Computed values

r²SCAN gives α-germanium telluride (at p = 3 GPa) a relative volume variation of -7.311 %.

r2SCAN+rVV10 predicts that MoTiS2Te2 in P-6m2 ((0001) plane strained biaxially by -1.5%) has an average DOS within approximately ±0.2 eV of the Fermi level of 0.631 states/eV per atom, a spin polarization around the Fermi energy of 33.70 % and a largest on-site spin moment of 0.202 μB.

GGA-PBE gives Au in Fm-3m a cell volume per atom of 18.2 A^3/atom. Measurements on it find a volume of 16.96 Å³/atom (diffraction).

LDA predicts that SnSi7C8 in Pm (+3% [010]/[100] shear strain) has an electron effective mass m* of 0.34 mₑ.

LDA (VWN) predicts that LiNaClBr in R3m (remark: doubtful) has a hole effective mass mh* harmonically averaged over directions of 0.986 mₑ.

LDA gives Ca2NH (calcium nitride hydride) in P-6m2 (at p = 6 GPa) a cell volume per atom of 15.6 A^3/atom. As measured, Ca2NH (Fd-3m) at ambient pressure has a volume of 16.28 Å³/atom (293 K, diffraction).

GFN1-xTB (tight binding) predicts that ZrMoS4 in P-6m2 (remark: doubtful: it relaxed to a cell whose proportions differ from the given one's by over 8%) has a B0 of 53 GPa.

PBE+U gives the europium iridium phosphide Eu6Ir6P17 in I-43m a magnetization M of 1.42 μ_B/atom.

GGA-PBE predicts that a 2D form of CuCl2 (copper(II) chloride) (isotropic in-plane strain of +0.5%) (remark: doubtful) has an electron work function of 6.50 eV.

GGA-PBE gives a 2D form of HfSe2 (hafnium diselenide) (isotropic in-plane strain of +0.5%) a calculated VBM–CBM gap of 0.92 eV.

r²SCAN predicts that GeSi3O8 in P3 has a hole effective mass mh* harmonically averaged over directions of 1.906 mₑ.

GLLB-SC gives Sn4S5Se3 in R3m (+1.6% biaxial strain in the (0001) plane) an electron effective mass m* of 0.38 mₑ.

PET-OMat-S+D3(BJ) (machine-learned potential) predicts that Mo2Se3Te in P-3m1 has a B0 of 52 GPa.

PET-OMAD-S (machine-learned potential) gives gamma-CuTi (at p = 6 GPa) a cell volume per atom of 13.3 A^3/atom. When CuTi (P4/nmm) at ambient pressure is measured, the volume is 14.22 Å³/atom (diffraction).

GGA-PBE predicts that the cobalt nickel silicide Co3NiSi8 in R-3m ((10-10) plane strained biaxially by -2%) has a cell volume per atom of 12.6 A^3/atom.

GGA-PBEsol predicts that the magnesium silver selenide Mg3Ag2Se4 in P-43m has a crystallographic density Dx of 4.498 g/cm3, a ⟨dNN⟩ of 2.621 angstrom, a cell parameter a of 6.066 angstrom and an average of the 5 shortest interatomic distances from the Se site of 2.630 angstrom.